Computed values

wurtzite InN / HSE06+D3 / elastic modulus C<sub>33</sub> 244 GPa / elastic modulus C<sub>44</sub> 54.5 GPa / elastic modulus C<sub>66</sub> 60.0 GPa [expt.: InN (P63mc): C33 = 265 GPa (film, grazing-incidence inelastic x-ray scattering), C44 = 55 GPa (film, grazing-incidence inelastic x-ray scattering), C66 = 58 GPa (film, grazing-incidence inelastic x-ray scattering)]
rock-salt VN (space group Fm-3m, No. 225) / rev-vdW-DF2 / elastic modulus C<sub>33</sub> 647 GPa / elastic modulus C<sub>44</sub> 126 GPa / elastic modulus C<sub>66</sub> 126 GPa [expt.: VN (Fm-3m): C44 = 133 GPa (film, line-focus acoustic microscopy)]
smithsonite (ZnCO<sub>3</sub>) (space group R-3c, No. 167) / rev-vdW-DF2 / elastic modulus C<sub>33</sub> 150 GPa / elastic modulus C<sub>44</sub> 41.8 GPa / elastic modulus C<sub>66</sub> 68.8 GPa
rock-salt PbTe (space group Fm-3m) / vdW-DF3-opt2 / elastic modulus C<sub>33</sub> 120 GPa / elastic modulus C<sub>44</sub> 14.0 GPa / elastic modulus C<sub>66</sub> 14.0 GPa [expt.: C44 = 13.2 GPa (300 K)]
PbCrO4 (space group P21/c) / hybrid DFT (HSE06) / elastic modulus C<sub>33</sub> 36.5 GPa / elastic modulus C<sub>44</sub> 23.8 GPa / elastic modulus C<sub>66</sub> 16.0 GPa
beta-PdH / revPBE / elastic modulus C<sub>33</sub> 184 GPa / elastic modulus C<sub>44</sub> 58.9 GPa / elastic modulus C<sub>66</sub> 58.9 GPa
B1 RbCl / LAK / elastic modulus C<sub>33</sub> 51.2 GPa / elastic modulus C<sub>44</sub> 4.8 GPa / elastic modulus C<sub>66</sub> 4.8 GPa [expt.: C44 = 4.7 GPa (cubic, 298 K)]
L12 Cu<sub>3</sub>Au (space group Pm-3m, No. 221) / LAK / elastic modulus C<sub>33</sub> 165 GPa / elastic modulus C<sub>44</sub> 64.1 GPa / elastic modulus C<sub>66</sub> 64.1 GPa [expt.: C44 = 66.3 GPa (single crystal)]
sinoite (Si<sub>2</sub>ON<sub>2</sub>) / SCAN / elastic modulus C<sub>33</sub> 346 GPa / elastic modulus C<sub>44</sub> 147 GPa / elastic modulus C<sub>66</sub> 79.8 GPa
MgAgAs-type ErPdSb / MS2 / elastic modulus C<sub>33</sub> 166 GPa / elastic modulus C<sub>44</sub> 55.7 GPa / elastic modulus C<sub>66</sub> 55.7 GPa
Ti4Ni2O (space group Fd-3m) / DFT (LDA) / elastic modulus C<sub>33</sub> 290 GPa / elastic modulus C<sub>44</sub> 79.6 GPa / elastic modulus C<sub>66</sub> 79.6 GPa
zircon-type ErVO<sub>4</sub> / B3LYP / elastic modulus C<sub>33</sub> 318 GPa / elastic modulus C<sub>44</sub> 50.2 GPa / elastic modulus C<sub>66</sub> 22.9 GPa [expt.: C33 = 313 GPa (Brillouin scattering), C44 = 50.1 GPa (Brillouin scattering), C66 = 17.7 GPa (Brillouin scattering)]
Ti<sub>3</sub>SiC<sub>2</sub> (space group P6<sub>3</sub>/mmc, No. 194) / revPBE / elastic modulus C<sub>33</sub> 340 GPa / elastic modulus C<sub>44</sub> 144 GPa / elastic modulus C<sub>66</sub> 133 GPa
diamond cubic Si (space group Fd-3m, No. 227) / PBE+D3 / elastic modulus C<sub>33</sub> 156 GPa / elastic modulus C<sub>44</sub> 76.2 GPa / elastic modulus C<sub>66</sub> 76.2 GPa [expt.: C33 = 166.1 GPa (single crystal, sample axes, axes 1 and 2 not cube axes, laser ultrasonics group velocity), C44 = 79 GPa (298 K)]
alpha-NbO2 (space group I41/a) / DFT-PBE / elastic modulus C<sub>33</sub> 352 GPa / elastic modulus C<sub>44</sub> 84.0 GPa / elastic modulus C<sub>66</sub> 54.6 GPa [expt.: C33 = 388 GPa (low-temperature phase (distorted rutile), at low temperature), C44 = 94 GPa (low-temperature phase (distorted rutile), single crystal, low temperature), C66 = 57 GPa (low-temperature phase (distorted rutile), at low temperature)]
TbVO4 (space group I41/amd) / vdW-DF-cx / elastic modulus C<sub>33</sub> 315 GPa / elastic modulus C<sub>44</sub> 45.7 GPa / elastic modulus C<sub>66</sub> 15.4 GPa [expt.: C66 = 13.1 GPa]
rock-salt LaTe (space group Fm-3m, No. 225) / revTPSS / elastic modulus C<sub>33</sub> 155 GPa / elastic modulus C<sub>44</sub> 7.4 GPa / elastic modulus C<sub>66</sub> 7.4 GPa
NdPO4 (space group P21/c) / r²SCANh / elastic modulus C<sub>33</sub> 206 GPa / elastic modulus C<sub>44</sub> 58.7 GPa / elastic modulus C<sub>66</sub> 55.7 GPa
spherocobaltite (CoCO<sub>3</sub>) / PBE+D3 (remark: D3 may have made this false) / elastic modulus C<sub>33</sub> 151 GPa / elastic modulus C<sub>44</sub> 48.7 GPa / elastic modulus C<sub>66</sub> 63.6 GPa
Li<sub>2</sub>GeO<sub>3</sub> (space group Cmc2<sub>1</sub>, No. 36) / MS2 / elastic modulus C<sub>33</sub> 140 GPa / elastic modulus C<sub>44</sub> 54.1 GPa / elastic modulus C<sub>66</sub> 37.9 GPa
B2 YMg (space group Pm-3m, No. 221) / r²SCAN+D4 / elastic modulus C<sub>33</sub> 59.8 GPa / elastic modulus C<sub>44</sub> 44.4 GPa / elastic modulus C<sub>66</sub> 44.4 GPa [expt.: C44 = 39 GPa]
PbBi<sub>2</sub>S<sub>4</sub> (space group Pnma, No. 62) / HSE06+D3 / elastic modulus C<sub>33</sub> 98.5 GPa / elastic modulus C<sub>44</sub> 45.6 GPa / elastic modulus C<sub>66</sub> 31.9 GPa
cubic CsPbCl<sub>3</sub> (space group Pm-3m, No. 221) / vdW-DF3-opt2 / elastic modulus C<sub>33</sub> 60.2 GPa / elastic modulus C<sub>44</sub> 5.0 GPa / elastic modulus C<sub>66</sub> 5.0 GPa [expt.: C44 = 5.04 GPa (by ultrasound)]
PbFeO(BO3) (space group Pnma) / PBE+U / elastic modulus C<sub>33</sub> 92.0 GPa / elastic modulus C<sub>44</sub> 56.3 GPa / elastic modulus C<sub>66</sub> 40.2 GPa
monoclinic ZrO2 (space group P21/c) / DFT (LDA) / elastic modulus C<sub>33</sub> 244 GPa / elastic modulus C<sub>44</sub> 95.6 GPa / elastic modulus C<sub>66</sub> 141 GPa
wurtzite-derived BeSiN<sub>2</sub> / hybrid DFT (HSE06) / elastic modulus C<sub>33</sub> 544 GPa / elastic modulus C<sub>44</sub> 168 GPa / elastic modulus C<sub>66</sub> 194 GPa
chalcopyrite AgGaSe<sub>2</sub> / r²SCAN0 / elastic modulus C<sub>33</sub> 70.0 GPa / elastic modulus C<sub>44</sub> 23.8 GPa / elastic modulus C<sub>66</sub> 28.0 GPa [expt.: C33 = 70.7 GPa (inelastic neutron scattering), C44 = 21.2 GPa (inelastic neutron scattering), C66 = 24.7 GPa (inelastic neutron scattering)]
NbFeSb (space group F-43m) / BEEF-vdW / elastic modulus C<sub>33</sub> 303 GPa / elastic modulus C<sub>44</sub> 64.6 GPa / elastic modulus C<sub>66</sub> 64.6 GPa
pyrochlore Y<sub>2</sub>Ti<sub>2</sub>O<sub>7</sub> (space group Fd-3m, No. 227) / SCAN / elastic modulus C<sub>33</sub> 363 GPa / elastic modulus C<sub>44</sub> 107 GPa / elastic modulus C<sub>66</sub> 107 GPa [expt.: C44 = 97.2 GPa (at room temperature, by resonant ultrasound spectroscopy, on a single crystal)]
Y<sub>3</sub>Ga<sub>5</sub>O<sub>12</sub> (space group Ia-3d, No. 230) / r²SCANh / elastic modulus C<sub>33</sub> 297 GPa / elastic modulus C<sub>44</sub> 96.8 GPa / elastic modulus C<sub>66</sub> 96.8 GPa [expt.: C44 = 95.5 GPa (garnet, single crystal, 300 K)]
MnWO4 (manganese(II) tungstate) (space group P2/c, #13) / r²SCAN+U / elastic modulus C<sub>33</sub> 271 GPa / elastic modulus C<sub>44</sub> 64.7 GPa / elastic modulus C<sub>66</sub> 35.3 GPa
B2 TiFe / MS2 / elastic modulus C<sub>33</sub> 421 GPa / elastic modulus C<sub>44</sub> 117 GPa / elastic modulus C<sub>66</sub> 117 GPa [expt.: C44 = 74.9 GPa (B2 (CsCl type), ultrasonic resonance and velocity)]